Simulation summary

## InScAlN3 (space group No. 4)
DFT (PBE) results
direction-averaged hole mass mh (harmonic mean): 1.786 m₀

## FePt2Mn (space group No. 47), -3% strain applied along the [010] axis
DFT (PBEsol) results
first-shell Pt bond distance (max.): 2.785 Å
strain averaged over the two transverse directions: 1.214 %

## WMn (space group No. 221)
MACE-MPA-0 (machine-learned potential) results
atomic volume: 13.3 Å^3/atom

## HfNbAlC (space group No. 164), uniaxial strain ∥ [0001]: +3%, transverse dimensions constant
TPSS results
density of states within about 0.2 eV of the Fermi energy: 0.336 states/eV per atom

## Hg2ZnSe2Te (space group No. 71), in the Cd2ZnSe2Te lattice
DFT (PBEsol) results
average distance from each atom to its closest neighbor: 2.764 Å
mean Hg-site bond distance (CN = 6): 2.873 Å

## YGaAl2N4 (space group P3m1)
r2SCAN meta-GGA results
effective mass of electrons: 0.25 m₀

## cubic fluorite SnO2
r2SCAN meta-GGA results
atomic volume: 10.8 Å^3/atom
expt.: SnO2 (P42/mnm): volume = 11.92 Å³/atom (diffraction)

## WMoS4, free-standing 2D crystal
DFT (PBEsol) results
direction-averaged hole mass mh (harmonic mean): 0.487 m₀

## MgCdS2 (space group R3m), +1.5% biaxial strain in the (10-10) plane
DFT (PBEsol) results
E(ε) − E(0): 2.430 meV atom⁻¹
mean biaxial stress (tension positive): 1.192 GPa

## RbBr (space group No. 221), (001) plane strained biaxially by +2%
DFT-LDA results
atomic volume: 32.2 Å^3/atom
expt.: unstrained RbBr (Fm-3m): volume = 40.65 Å³/atom (diffraction)

## CaMgS2 (space group No. 123)
PET-MAD-S 1.6 (machine-learned potential) results
arithmetic mean of the Voigt and Reuss shear moduli: 46.23 GPa
Young's modulus E in the Hill approximation: 112.9 GPa
C11: 128.1 GPa
C12: 43.34 GPa
C13: 30.62 GPa
C33: 141.9 GPa

## Mg3Cd3Zn2O8 (space group Pmm2)
r2SCAN meta-GGA results
calculated energy band gap: 1.51 eV

## MnInAl (space group No. 69)
DFT (PBEsol) results
ΔEf: 0.01 eV per atom

## VZr3S2Se6 (space group No. 6), in the HfZr3S2Se6 lattice
PBE+D3(BJ) results
magnetization M: 0.09 μ_B/atom

## beta-Ge3N4
DFT (PBE) results
ΔEf: 0.01 eV per atom
expt.: Ge3N4 (phase not stated): formation enthalpy = -61.9 kJ/mol (298 K)

## LaAsTe (space group No. 62), (001) plane strained biaxially by +2.4%
r2SCAN meta-GGA results
a-axis length: 8.125 Å
cell length b: 4.299 Å
length of lattice vector c: 10.23 Å
ρ_calc: 6.347 g/cm^3
average distance from each atom to its closest neighbor: 3.035 Å
minimum first-shell distance around La: 3.159 Å
expt.: LaAsTe (Pnma): a = 7.835, b = 4.172, c = 10.299 Å (153 K, on the paper's own axes)